DFT results

| Crystal | Space group | experiment | Theory | Average volume per atom [Å^3/atom] |
|---|---|---|---|---|
| BeSO4 | Pc, #7 | BeSO4 (I-4): volume 11.59 Å³/atom (diffraction) | DFT-r2SCAN | 11.5 |
| CsLuO2 | I-42d, #122 | - | DFT-r2SCAN | 22.7 |